r2SCAN+D3(BJ) run on tetragonal GeF4 [I4/mmm], under 2 GPa pressure finished: effective mass of electrons = 0.64 m_e
PET-OMAD-S (machine-learned potential) run on monoclinic HfZrO4 [P21], ε_biax = +2.4% in the (001) plane finished: mean atomic volume = 11.4 Å³ per atom
r2SCAN+D3(BJ) run on monoclinic Mo4S7Se [Cm], biaxially strained by +1.6% in the (100) plane, cell otherwise fixed finished: computed smallest valence-to-conduction band gap at the same k-point = 1.305 eV
rev-vdW-DF2 run on monoclinic Sn2OH2 [C2/m], ε_biax = -1.5% in the (010) plane finished: total energy per atom referenced to zero strain = 1.858 meV atom⁻¹, average of the two in-plane principal stresses (tension taken as positive) = -0.961 GPa
LDA run on NbSSe, 2D slab, +4.5% in-plane uniaxial strain perpendicular to the shortest lattice vector, other dimensions fixed finished: near-Fermi-level density of states (DOS, window half-width ≈ 0.2 eV) = 0.927 states/eV per atom, total energy per atom referenced to zero strain = 19.34 meV atom⁻¹, uniaxial membrane stress (negative in compression) = 4.307 N/m
PBEsol run on rhombohedral In4GaAsSb4 [R-3m] finished: mean atomic volume = 25.6 Å³ per atom
revPBE run on hexagonal TiWN2 [P-6m2], under 2 GPa pressure finished: near-Fermi-level density of states (DOS, window half-width ≈ 0.2 eV) = 0.454 states/eV per atom, mean magnitude of the group velocity on the Fermi surface = 2.482 10⁵ m/s
vdW-DF-C09 run on hexagonal CoNbSe4 [P-6m2], ε_biax = -1.5% in the (0001) plane finished: mean atomic volume = 19.1 Å³ per atom
PBEsol run on monoclinic Fe7Co [P2/m], under uniaxial strain of -2% in the [010] direction finished: longest Co–neighbour distance in the first coordination sphere = 2.431 angstrom, average transverse strain = 0.626 %
PBEsol run on orthorhombic RuRhCo2Al4 [Pmm2], under uniaxial strain of +1.6% in the [010] direction finished: near-Fermi-level density of states (DOS, window half-width ≈ 0.4 eV) = 0.410 states/eV per atom, total energy per atom referenced to zero strain = 2.982 meV atom⁻¹, longitudinal stress in uniaxial tension (+) or compression (−) = 4.926 GPa
r2SCAN run on rhombohedral V3SbO6 [R3] finished: largest local spin magnetic moment μ_spin = 2.430 Bohr magnetons
revPBE run on tetragonal TiNbC2 [P4/mmm] finished: near-Fermi-level density of states (DOS, window half-width ≈ 0.2 eV) = 0.329 states/eV per atom, mean magnitude of the group velocity on the Fermi surface = 6.146 10⁵ m/s, Hill shear modulus = 204.6 GPa, polycrystalline Young's modulus (Hill) = 490.8 GPa, elastic modulus C11 = 535.7 GPa, elastic modulus C12 = 169.3 GPa
LDA run on tetragonal MgZnSSe [P4/mmm] finished: mean atomic volume = 17.5 Å³ per atom
PBE run on trigonal TaCo4Al [P-3m1], without spin polarization finished: near-Fermi-level density of states (DOS, window half-width ≈ 0.4 eV) = 1.329 states/eV per atom, ΔE vs. the FM-initialized calculation = 15.61 meV per Co atom
GFN1-xTB (tight binding) run on hexagonal SiGe [P-6m2] finished: mean atomic volume = 23.2 Å³ per atom
PET-OMat-S (machine-learned potential) run on trigonal Pt2Co3AgAl6 [P-3m1] finished: lowest q = 0 optical phonon frequency ν_opt (minus sign if imaginary) = 54.29 cm-1
PBE run on HfO2 [Pca21], +1.5% biaxial strain in the (001) plane finished: computed smallest valence-to-conduction band gap at the same k-point = 4.708 eV; vs expt.: unstrained HfO2 (monoclinic, P21/c): smallest direct gap = 5.61 eV (powder, 300 K, diffuse reflectance)
PBEsol run on K2Ag2SeTe [P4mm], +0.8% uniaxial strain along [001] finished: mean atomic volume = 27.3 Å³ per atom
PET-OMAD-S+D3(BJ) (machine-learned potential) run on hexagonal WMoS2Te2 [P-6m2] finished: bulk modulus K = 78 GPa
PBEsol run on trigonal CdHgSSe [P3m1] finished: E_form = -0.37 eV atom⁻¹
WC run on cubic LiPtAl2 [Fm-3m] finished: lowest q = 0 optical phonon frequency ν_opt (minus sign if imaginary) = 192.1 cm-1
PBEsol run on FeNi3B4 [Cm], +2.25% shear strain between [010] and [001] finished: mean nearest-neighbor separation = 1.929 angstrom, shortest bond length from Fe to its first coordination sphere = 2.048 angstrom, longest Fe–neighbour distance in the first coordination sphere = 2.146 angstrom
r2SCAN run on Ca2TiSnO6 [Pmm2] finished: hole eff. mass (directional harmonic avg.) = 1.614 m_e
PBEsol run on rhombohedral YLuO3 [R3c], under uniaxial strain of -1.5% in the [11-20] direction (remark: doubtful) finished: hole eff. mass (directional harmonic avg.) = 2.623 m_e
PET-OMat-S (machine-learned potential) run on Pd3Pt5 [I4/mmm] finished: bulk modulus K = 214 GPa
PBE run on cubic Ge7C [P-43m] finished: D_calc = 5.234 g cm⁻³, mean nearest-neighbor separation = 2.259 angstrom, lattice parameter a = 5.486 angstrom, mean C-site bond distance (CN = 4) = 2.134 angstrom
RPBE run on MnFeBr4, 2D slab, in-plane uniaxial ε = +1%, ⊥ shortest lattice translation finished: total density of states (TDOS) at EF = 0.840 states/eV per atom, spin polarization ratio near the Fermi energy = -100 %, largest local spin magnetic moment μ_spin = 4.359 Bohr magnetons
LDA run on HfPtSe4 [P2/m], +1.5% uniaxial strain along [001] (remark: doubtful: the gap is so narrow that the bands may be crossed or inverted) finished: computed smallest valence-to-conduction band gap at the same k-point = 0.455 eV
rSCAN run on trigonal RuMo2Si6 [P-3m1], under 1.5 GPa pressure finished: near-Fermi-level density of states (DOS, window half-width ≈ 0.2 eV) = 0.507 states/eV per atom
r2SCAN run on Ta3Nb2C5 [Cm], +1.5% uniaxial strain along [001] finished: near-Fermi-level density of states (DOS, window half-width ≈ 0.2 eV) = 0.773 states/eV per atom
r2SCAN run on ScTaO4 [I-4m2], -3% uniaxial strain along [100] finished: hole eff. mass (directional harmonic avg.) = 1.944 m_e, total energy per atom referenced to zero strain = 12.47 meV atom⁻¹, longitudinal stress in uniaxial tension (+) or compression (−) = -9.806 GPa
PBEsol run on Sc2GaAlO6 [P-6m2] finished: computed smallest valence-to-conduction band gap at the same k-point = 3.349 eV